Calculated properties

With PBEsol, we obtain for a neutral Zn-on-Ga antisite defect in ordered Cd0.5Zn0.5Ga2O4 in F-43m (28-atom cell) a net spin moment of the cell of 0.999 μB and a largest spin moment on one atom of 0.127 μB.

With PBEsol, we obtain for the (110) surface of chalcopyrite CuGaSe2 in I-42d (9.9 Å film) an ionization potential of 5.2 eV.

Calculations on InGa3Te2Se2 in P3m1 with PBE+D3(BJ) yield a computed gap between filled and empty levels of 0.100 eV.

Calculations on a (0001) film of nickel (Ni) (about 8 Å thick, with Pd for the outermost Ni) with LDA yield a work function of 5.5 eV.

Calculations on the (0 1 0) surface plane of IrNiGe2 in P21/m (3.6 Å film) with PW91 yield a computed band gap of 0.0 eV.

Calculations on ilmenite NiTiO3 in R-3 with rigid-ion Morse (force field) yield a volume of 10 Å³/atom. In the lab, it shows a volume of 10.08 Å³/atom (diffraction).

With TPSS, we obtain for H4CoO2Cl2 in C2/m a largest spin moment on one atom of 2.591 μB. When H4CoO2Cl2 (C2/m) is measured, the ordered moment is 3.3 μB (for Co, roughly, in a ferrimagnetic phase that a magnetic field induces, by neutron diffraction, on a single crystal).

Calculations on FePtNi6 in Fm-3m with TPSS yield a magnetic moment of 0.9 μB/atom.

With PBEsol, we obtain for Y2ScTl9 in P-3m1 a volume of 25 Å³/atom.

With PBE, we obtain for Ga4Al4N5P3 in Pm (remark: doubtful) a shear modulus (Hill average) of 71.80 GPa, a Young's modulus (Hill average) of 180.0 GPa, a Poisson's ratio (Hill average) of 0.253 and a Vickers hardness (empirical estimate) of 10.84 GPa.

With PBEsol, we obtain for a S-on-I substitution in ordered CuI0.25Cl0.75 in R3m (under -1% of biaxial strain in the (111) plane (on the ordered crystal's own axes), 1 in 4) a lattice constant a of 7.671 Å, a lattice constant c of 9.367 Å, a mean distance from the doped site to its 4 nearest neighbours of 2.152 Å and a change in volume per atom of -1.663 %.

Calculations on the (11-20) surface plane of CdMnTe2 in P-3m1 (6.2 Å film) with revPBE yield a density of states within about 0.2 eV of the Fermi level of 0.346 states/eV per atom, a spin polarisation near the Fermi level of 26.09 % and a largest spin moment on one atom of 4.535 μB.